Computed values

* Fe3Pd2Pt in P4/mmm: PET-OMat-S (machine-learned potential) V/N 13.9 Å³ per atom
* Ge2O8SiSn in Immm: PBEsol V/N 9.7 Å³ per atom
* Sc4InN5 in R-3m, -1% biaxial strain in the (0001) plane: PBE V/N 11.7 Å³ per atom
* CsRbMnHgF6 in I-4m2: PBEsol V/N 19.7 Å³ per atom
* Li2NbO6Ta in P4/mmm: SevenNet-0 (machine-learned potential) V/N 12.6 Å³ per atom
* ScAlO3 in R3, R3 order with 50% unlike pairs: SevenNet-0 (machine-learned potential) V/N 10.3 Å³ per atom; vs measured: ScAlO3 (Pnma): volume = 9.30 Å³/atom (293 K, diffraction)
* TiW6 in Fmmm, biaxially strained by +1.2% in the (001) plane: PET-OMAD-S (machine-learned potential) V/N 15.9 Å³ per atom
* AsB2N in Amm2: GFN1-xTB (tight binding) (remark: doubtful: it relaxed to a cell whose proportions differ from the given one's by over 8%) V/N 12.6 Å³ per atom